Computed values

Ca2CuO3 (Immm), (100) slab, slab thickness = 4.8 Å
functional: DFT (r2SCAN)
calculated E_gap: 0.00 eV
observed: bulk Ca2CuO3 (Immm): band gap = 1.7 eV (electron spectroscopy)

SrMgAgSn2 (I-4m2), (100) surface, 11.5 Å film
functional: r2SCAN+D3(BJ)
calculated E_gap: 0.00 eV

TiTaMn4 (F-43m), Cr(Mn), 1 out of 16
functional: MS0
remark: doubtful: the cells may be in different spin or electronic states, so their differences needn't come from the stated change
density of states within about 0.4 eV of the Fermi energy: 0.822 states/eV per atom
degree of spin polarisation around EF: -8.97 %
cell spin magnetic moment: 15.79 Bohr magnetons
largest on-site spin moment: 2.338 Bohr magnetons

FeIr5 (P4/mmm)
functional: DFT (PBEsol)
unit-cell parameter a: 2.696 Å
lattice constant c: 11.19 Å

BN (P-6m2)
functional: r2SCAN+rVV10
bulk modulus B0: 149 GPa
observed: BN (4-coordinate): bulk modulus = 369 GPa

Pd3Se (P1), neutral Vac(Se), supercell of 32 atoms
functional: DFT (PBEsol)
density of states within about 0.4 eV of the Fermi energy: 0.647 states/eV per atom

GdNi4As2 (P42/mnm)
functional: DFT (PBEsol)
density of states within about 0.4 eV of the Fermi energy: 0.781 states/eV per atom
degree of spin polarisation around EF: -4.43 %
Voigt–Reuss–Hill shear modulus: 73.15 GPa
modulus of elasticity (Hill average): 191.1 GPa
second-order elastic constant C11: 227.5 GPa
second-order elastic constant C12: 121.8 GPa

LiMg3W2Pd18 (I4mm)
functional: HISS
atomic volume: 15.0 Å³/atom

Sr2Pt4Ga3Sn (P-4m2)
functional: HSEsol
density of states within about 0.4 eV of the Fermi energy: 0.405 states/eV per atom

FeSi-type PdAl, As(Pd), 1 out of 16
functional: DFT (PBEsol)
remark: doubtful
ΔE_sub: 2.64 eV

Mg2YAg (F-43m), neutral Ag vacancy, 32-atom cell, from the pure elements
functional: MS-PBEl
remark: doubtful: it includes the strain energy of another functional's geometry
ΔEf: 1.84 eV

AgCdInS3 (Cm)
functional: EV93
effective mass of electrons: 0.17 m_e